GLLB-SC predicts that the (110) facet of gamma-CuCl (9.4-Å-thick slab) has a calculated smallest direct gap of 2.848 eV. Experimentally, bulk CuCl (sphalerite, F-43m) has a band gap of 3.4 eV (4.2 K, direct). DFT (PBEsol) gives the (100) surface of Ga3AsSb2 (space group I-4m2) (8.5 Å film) an electron affinity of 4.16 eV. DFT-LDA gives a nanosheet of ordered AlSe0.5S0.5 (space group R3m) (2 ML) (remark: doubtful) an electron affinity of 4.39 eV. DFT-LDA predicts that LaCuO3 (space group R-3c) (remark: doubtful: it includes the strain energy of another functional's geometry) has an energy of formation of -2.30 eV per atom. DFT (PBEsol) gives monoclinic AlGaO3 (space group C2/m) an energy of formation of -2.51 eV per atom. PBE+D3 predicts that an Al atom occupying a Ge lattice site (site 1 of 3) in ordered Si1.5Ge1.5N4 (space group Pm) (substitution level 1/6) (remark: doubtful: the moment doesn't fit the electron count, so bands are partly filled on this k-mesh) has a net spin moment of the cell of 0.736 μB and a largest spin moment on one atom of 0.240 μB. PET-OMat-S (machine-learned potential) predicts that Sb substituting for Se (next to 1 Nb and 2 W) in NbWSe4 (space group Pmma) (1 in 16) (remark: doubtful: it includes the strain energy of another functional's geometry) has a substitution energy of 2.01 eV. DFT-LDA gives a nanosheet of r-BN (1L) a hole mass (harmonic mean over directions) of 0.619 m_e. MACE-MPA-0 (machine-learned potential) predicts that Sr2HgBi2 (space group Ibam) has a volume of 36.7 Å³ per atom. DFT (PBEsol) predicts that a (0001) film of Co (about 8 Å thick) has a density of states within about 0.2 eV of the Fermi level of 0.819 states/eV per atom, a spin polarisation near the Fermi level of -62.87 % and a largest spin moment on one atom of 1.690 μB. DFT (PBEsol) predicts that CaPbTi2O6 (space group Pmm2) has an energy of formation of -2.83 eV per atom. DFT (PBEsol) gives the (10-10) facet of wurtzite ZnO (space group P63mc) (5.6-Å-thick slab) an ionization potential of 5.89 eV. As measured, it has an ionisation energy of 7.82 eV ((10-10) face). DFT (PBEsol) gives the (100) surface of rutile VO2 (space group P42/mnm) (4.5 Å film) a work function of 5.39 eV. Measurements on VO2 (P21/c) find a work function of 4.81 eV. DFT (PBEsol) gives the (111) facet of cubic SrF2 (space group Fm-3m) (16.6-Å-thick slab) a surface energy of 0.38 J/m². In the lab, the (111) surface of SrF2 (Fm-3m) shows a surface energy of 0.356 J/m² (single crystal, (111) face, cleavage). DFT (PBEsol) gives the (10-10) facet of Mg3Zn2CdO6 (space group P31m) (5.0-Å-thick slab) a surface energy of 1.22 J/m². DFT (PBE) gives the (010) surface of Nb2WCN2 (space group Amm2) (8.8 Å film) (remark: doubtful: it includes the strain energy of another functional's geometry) a surface energy of 2.88 J/m². DFT (PBE) predicts that Co2Cu3 (space group R-3m) has a lattice constant a of 2.511 Å and a lattice constant c of 31.72 Å. SCAN predicts that a slab model of the (100) surface of TaMoGe2Si2 (≈8-Å-thick layer, indices in the ordered crystal's lattice basis) has a work function of 4.34 eV. RPBE gives a neutral vacancy on the Ge sublattice (next to 4 Ge) in Ge3C (space group P-4m2) (supercell size: 32 atoms, chemical potential limit: Ge-rich) (remark: doubtful: it includes the strain energy of another functional's geometry) a defect formation energy of -1.20 eV. DFT (PBEsol) predicts that a neutral Si-on-Ge antisite defect (site 4 of 4) in ordered Ge0.8Si0.2 (space group Imma) (30-site supercell) has a mean outward shift of the defect site's first shell of neighbours of -0.039 Å and a largest shift of a host atom of 0.040 Å. PBE+D3(BJ) gives a P atom occupying a S lattice site in berndtite (SnS2) (space group P-3m1) (doped with 25% phosphorus and biaxially strained by -1.6% in the (0001) plane) a calculated gap between filled and empty levels of 0.000 eV. PBE+D3(BJ) gives the (100) facet of Ca2Au2Pb (space group P4/mbm) (7.8-Å-thick slab) a work function of 3.20 eV. PBEsol+D3(BJ) gives the (11-20) surface of In5PAsSb3 (space group R3m) (4.5 Å film) an electron affinity of 3.53 eV. DFT-LDA gives the (11-20) surface of wurtzite SnC (space group P63mc) (7.1 Å film, hydrogen-capped) a distance between the film's outermost nuclei other than H of 5.293 Å and a shortest distance between two atoms other than H of 2.146 Å. r2SCAN meta-GGA predicts that a Bi atom occupying a Ge lattice site in Ta2W3Ge2Si8 (space group Fmm2) (with 16.7% bismuth) has a density of states within about 0.4 eV of the Fermi level of 0.239 states/eV per atom. SevenNet-l3i5+D3(BJ) (machine-learned potential) gives neutral interstitial O in ordered AlAs0.5Sb0.5 (space group R3m) (28-atom host supercell, chemical potentials taken from the elemental phases) a defect formation energy of -2.41 eV. MACE-MPA-0 (machine-learned potential) predicts that TiGeO4 (space group P63mc) has a volume of 23.1 Å³ per atom. DFT (PBE) gives a Zr atom occupying an Y lattice site in YScCo4B4 (space group P4/mmm) (substitution level 1/4) a lattice constant a of 3.504 Å, a lattice constant c of 8.830 Å, a mean distance from the doped site to its 16 nearest neighbours of 2.851 Å and a change in volume per atom of -1.907 %. HSE06@PBE predicts that the (0001) facet of InGaO3 (space group R-3) (18.8-Å-thick slab) has a calculated band gap of 3.27 eV. As measured, bulk InGaO3 (β-Ga2O3 type, C2/m) has a band gap of 3.3 eV (approximate). DFT (PBE) gives YMn6Sn2Ge4 (space group P-6m2) a density of states within about 0.4 eV of the Fermi level of 0.554 states/eV per atom, a spin polarisation near the Fermi level of -0.66 %, a largest spin moment on one atom of 2.188 μB and an energy of mixing from YMn6Sn6 and YMn6Ge6 in the P6/mmm structure of 65.89 meV/atom. HSE06 hybrid DFT predicts that a nanosheet of ordered Sn0.5Ge0.5Te has a calculated band gap of 1.27 eV. PBE0+D3(BJ)-ATM predicts that TaNbO5 (space group C2/m) (remark: doubtful: it includes the strain energy of another functional's geometry) has an energy of mixing from Ta2O5 and Nb2O5 in the Cmmm structure of -0.244 meV/atom.